When La2MgO4 (space group I4/m) is calculated with r2SCAN+U, the average volume per atom is 17.1 Å³ per atom.

We ran r2SCAN+rVV10 on RbCuBrCl2 (space group I4/mcm) and found that its average volume per atom is 25.2 Å³ per atom.

When Li3Co2Si2 (space group R-3m) is calculated with r2SCAN, the average volume per atom is 11.8 Å³ per atom.

When PbTaO4 (space group P2/c) is calculated with r2SCAN+rVV10, the average volume per atom is 13.4 Å³ per atom.

We ran r2SCAN on CeAu6Sb (space group Fm-3m) and found that its average volume per atom is 20.6 Å³ per atom.

We ran r2SCAN on TiIrP (space group P63mc) and found that its average volume per atom is 14.7 Å³ per atom.

When RhTe6Cl3 (space group R-3c) is calculated with r2SCAN+rVV10, the average volume per atom is 29.0 Å³ per atom.

We ran r2SCAN on EuRu2 (space group Fd-3m) and found that its average volume per atom is 18.4 Å³ per atom.

When PH3S (space group R3m) is calculated with r2SCAN+D4, the average volume per atom is 14.9 Å³ per atom.

When BeAlReO6 (space group P-421m) is calculated with r2SCAN+rVV10, the average volume per atom is 11.3 Å³ per atom.

When CeCo2P2 (space group I4/mmm) is calculated with r2SCAN, the average volume per atom is 14.3 Å³ per atom.

We ran r2SCAN+rVV10 on Tl2HgSb2Te5 (space group R3m) and found that its average volume per atom is 33.9 Å³ per atom.

When TiV2O6 (space group P4_2/mnm) is calculated with r2SCAN, the average volume per atom is 10.0 Å³ per atom.

When NiMnS2 (space group Pnnm) is calculated with r2SCAN, the average volume per atom is 15.5 Å³ per atom.

When ScMgB (space group P-3m1) is calculated with r2SCAN, the average volume per atom is 16.7 Å³ per atom.

We ran r2SCAN on Be10Al2C5N2 (space group R3m) and found that its average volume per atom is 7.5 Å³ per atom.

When Lu5Ir3B (space group P6_3/mcm) is calculated with r2SCAN, the average volume per atom is 19.4 Å³ per atom.

When Mn2S6O21 (space group R3) is calculated with r2SCAN, the average volume per atom is 15.4 Å³ per atom.

We ran r2SCAN+rVV10 on Sn4Ta2O9 (space group P3m1) and found that its average volume per atom is 15.9 Å³ per atom.

When Li2MnF4 (space group Aea2) is calculated with r2SCAN+U, the average volume per atom is 11.9 Å³ per atom.

We ran PBE on ditantalum silicide (space group P4/nmm) and found that its average volume per atom is 16.7 Å³ per atom.

We ran r2SCAN on Na3Li4Cu2Cl11 (space group P-1) and found that its average volume per atom is 21.6 Å³ per atom.

When Hf6N (space group P-31m) is calculated with r2SCAN, the average volume per atom is 19.6 Å³ per atom.

We ran r2SCAN+U on ZnMnFe4O8 (space group Cm) and found that its average volume per atom is 10.9 Å³ per atom.

We ran PBE on LuCu5S4 (space group C2/c) and found that its average volume per atom is 16.9 Å³ per atom.

When Cr7O12 (space group R3c) is calculated with r2SCAN+U, the average volume per atom is 9.9 Å³ per atom.

We ran PBE on monoclinic GaTe (space group C2/m) and found that its average volume per atom is 34.6 Å³ per atom. As measured, it has a volume of 29.94 Å³/atom (diffraction).

We ran r2SCAN on SrCoO2 (space group I-42d) and found that its average volume per atom is 13.8 Å³ per atom.

When Ni4MnS4 (space group P-42m) is calculated with r2SCAN+rVV10, the average volume per atom is 15.9 Å³ per atom.

When KFe(SO4)2 (space group C2/m) is calculated with r2SCAN, the average volume per atom is 13.8 Å³ per atom. As measured, KFe(SO4)2 (C2/m) has a volume of 13.72 Å³/atom (diffraction).

When LiCdFeF6 (space group P-31c) is calculated with r2SCAN+U, the average volume per atom is 12.1 Å³ per atom.

When MgAgSb (space group F-43m) is calculated with PBE, the average volume per atom is 25.2 Å³ per atom. Measurements on MgAgSb (I-4c2) find a volume of 22.27 Å³/atom (diffraction).